[r²SCAN] tetragonal NaLuO2 (P4/mmm, #123): formation energy per atom = -2.50 eV atom⁻¹
[r²SCAN] tetragonal ScZnAl (P4122, #91): magnetization M = 0.00 Bohr magnetons per atom
[HSE] tetragonal MgZn2P2 (I-42d, #122): computed electronic band gap = 1.94 eV
[r²SCAN] orthorhombic KCuPdF6 (Pmmm, #47): formation energy per atom = -1.97 eV atom⁻¹
[r²SCAN] monoclinic Na2Mg2Si2O7 (C2, #5): magnetization M = 0.00 Bohr magnetons per atom
[rev-vdW-DF2] ZrTe3 (P21/m): average volume per atom = 29.1 A^3/atom; vs lab value: volume 28.95 Å³/atom (293 K, diffraction)
[r²SCAN] monoclinic gadolinium orthoborate (P21/m, #11): theoretical density = 6.22 g/cm³, ΔE vs. competing phases = 52 meV/atom, energy of cohesion = 7.00 eV atom⁻¹
[HSE] Sr3BrCl5 (P3m1): computed direct band gap = 6.57 eV, theoretical density = 3.24 g/cm³, ΔE vs. competing phases = 9 meV/atom
[HSEsol] monoclinic ordered RbAlSe1.5S0.5 (C2/c, #15): average volume per atom = 28.1 A^3/atom
[r²SCAN] rhombohedral terbium borate (R-3c, #167): average volume per atom = 12.0 A^3/atom
[HSEsol] rhombohedral Al2TeS2 (R3m, #160): computed electronic band gap = 2.18 eV
[GGA-PBE] tetragonal KMoF4 (P4/mbm, #127): computed electronic band gap = 1.35 eV
[GGA-PBE] Li5Ge2 (R-3m): average volume per atom = 15.0 A^3/atom
[r²SCAN+rVV10] orthorhombic vanadium(III) oxide bromide (Pmmn, #59): E_AFM − E_FM at the same geometry = -16.6 meV per magnetic atom, change in E_AFM − E_FM per 1% volume expansion = 0.44 meV per magnetic atom, (V_↑↑ − V_↑↓)/V_↑↓ = 0.39 %, FM/AFM ratio of local magnetic moment magnitudes = 1.02, absolute value of the change in E(↑↓) − E(↑↑) for a volume expansion of 1% = 0.44 meV per magnetic atom, absolute volumetric strain at which the two magnetic states would have equal energy = 31.5 %
[r²SCAN+rVV10] rhombohedral lithium hexafluorobismuthate (R-3, #148): shear modulus μ = 22 GPa, modulus of elasticity = 53 GPa
[r²SCAN+rVV10] graphite (carbon) (P63/mmc, #194): average volume per atom = 8.7 A^3/atom; vs lab value: volume 8.82 Å³/atom (diffraction)
[r²SCAN+rVV10] monoclinic TlCu(SO4)(OH) (P21/m, #11): largest local moment = 0.70 μ_B, saturation magnetic polarisation J_s = 0.00 T, energy of the lowest non-ferromagnetic order relative to the ferromagnetic state = -1 meV per magnetic atom
[r²SCAN+rVV10] cubic CdSc2S4 (Fd-3m, #227): theoretical density = 3.55 g/cm³, ΔE vs. competing phases = -22 meV/atom, energy of cohesion = 4.98 eV atom⁻¹
[DD-r²SCANH with spin-orbit coupling] orthorhombic potassium tin triiodide (Pnma, #62): computed electronic band gap = 1.65 eV
[r²SCAN] orthorhombic LiOH·H2O (Amm2, #38): average volume per atom = 7.7 A^3/atom; vs lab value: LiH3O2 (C2/m): volume 7.59 Å³/atom (diffraction)
[G0W0@r²SCAN] orthorhombic CsBaF3 (Cmcm, #63): lowest direct r2SCAN+G0W0 bandgap = 9.70 eV, G₀W₀/r²SCAN gap difference E_g(direct) − E_g(fundamental) = 0.03 eV
[r²SCAN+rVV10] KAuCl3 (I4/mmm): formation energy per atom = -1.20 eV atom⁻¹
[r²SCAN] trigonal Na2Ag4SeS2 (P3m1, #156): theoretical density = 5.31 g/cm³, ΔE vs. competing phases = 30 meV/atom, energy of cohesion = 2.98 eV atom⁻¹
[HSE] monoclinic yttrium metaborate (C2, #5): computed electronic band gap = 6.74 eV
[HSE] NbBr5 (C2/m): computed electronic band gap = 2.48 eV; vs lab value: NbBr5 (phase not stated): band gap 2.0 eV
[r²SCAN] tetragonal Cu4MnS4 (I-42m, #121): magnetization M = 0.33 Bohr magnetons per atom
[r²SCAN+U] cubic perovskite TlNiF3: theoretical density = 7.78 g/cm³, ΔE vs. competing phases = -8 meV/atom
[PBEsol+DMFT at 1200 K with a fixed double counting, paramagnetic] tetrataenite (FeNi), double counting: fixed, kelvin: 1200: DMFT-calculated electronic gap of the paramagnet = 0.0 eV, largest screened local moment along one axis from paramagnetic DMFT = 2.1 μ_B, largest instantaneous local magnetic moment along one axis from DMFT = 2.50 μ_B
[r²SCAN+D4] C12N8S2 (Cmcm): computed direct band gap = 1.62 eV
[GGA-PBE] orthorhombic Gd6Co2Sn (Immm, #71): magnetization M = 4.80 Bohr magnetons per atom
[r²SCAN] tetragonal Li2ZnSn5 (I-42d, #122): computed electronic band gap = 0.34 eV
[GGA-PBEsol] triclinic dimagnesium diborate (P-1, #2): theoretical density = 2.91 g/cm³; vs lab value: density 2.92 g/cm³ (triclinic)